First-principles data

PET-OMat-S (machine-learned potential) gives RuCo [Cmme] (remark: without LO-TO splitting) a top optical phonon of 250 cm⁻¹. PET-OMat-S (machine-learned potential) gives MoOS [F4̄3m] ([001]–[110] shear strain: +5.4%) an energy relative to the unstrained cell of 4.684 meV/atom and a shear stress of 1.710 GPa. r2SCAN predicts that Ca2AlTaO6 [P4/mmm] has a hole mass (harmonic mean over directions) of 1.213 m_e. MACE-MPA-0 (machine-learned potential) gives rock-salt CrN (remark: not the ground state) a volume of 9 Å³ per atom. Experimentally, CrN (Fm-3m) has a volume of 8.92 Å³/atom (diffraction). MACE-MPA-0 (machine-learned potential) gives GaCo₂Ti [P4/mmm] a lowest optical phonon at the zone centre (negative if imaginary) of 147.0 cm⁻¹. PBE gives an isolated sheet of SnS₂ an ionization potential of 6.8 eV. MACE-MPA-0 (machine-learned potential) gives PbInSr [Pnma] a shear modulus (Hill average) of 10.29 GPa and a Young's modulus (Hill average) of 27.47 GPa. EAM (force field) gives AlCuCo [Imma] (under 8 GPa) a volume of 13 Å³ per atom.